SCAN gives K2Ge2Br4ICl in Pm (remark: doubtful) a harmonic mean of the directional hole effective masses of 1.428 m_0. r2SCAN gives Hf4Fe2IrRh in P4/mmm a net magnetization of 0.3 μ_B/atom. PBEsol gives Ag7Ni2 in I4/mmm (relaxed from Immm) a N(E) within ~0.2 eV of EF of 0.563 states/eV per atom, a maximum site-projected spin moment of 0.466 Bohr magnetons and an energy per atom referenced to the I4/mmm structure of -52.98 meV/atom. PBEsol gives CaCoS2O8 in C2/m (-1% uniaxial strain along [100]) a cell volume per atom of 12 A^3/atom. MS-B86bl predicts that BiO2 in P42/mnm (initially in the rutile phase) has a heat of formation of -0.8 eV/atom. LDA gives NbP in Pnma (remark: doubtful: it includes the strain energy of another functional's geometry) a heat of formation of -0.8 eV/atom. PET-OMat-S (machine-learned potential) gives In2Al3As3Sb2 in Imm2 a Debye temperature (elastic) of 265.2 K. PET-OMat-S (machine-learned potential) gives Zr4MnCu in P4/mmm a heat of formation of -0.1 eV/atom. Experimentally, unstrained Bi2O2Se (I4/mmm) has a volume of 18.49 Å³/atom (diffraction). HSE06 predicts that Bi2O2Se in I4/mmm (+1.5% axial strain in the [100] direction) has a cell volume per atom of 18 A^3/atom. PBEsol predicts that MgMnF6 in R-3 (10 GPa) has a net magnetization of 0.4 μ_B/atom. LDA predicts that TaWIrCo5 in Amm2 (remark: doubtful: it includes the strain energy of another functional's geometry) has a heat of formation of -0.3 eV/atom. BEEF-vdW gives MoSn4C5 in P3m1 a reflectance R at λ = 589 nm of 33.74 %, a n at 589 nm of 3.503, an extinction coefficient k at 589 nm of 0.932, a n at 193 nm of 1.967 and an extinction coefficient k at 193 nm of 2.388.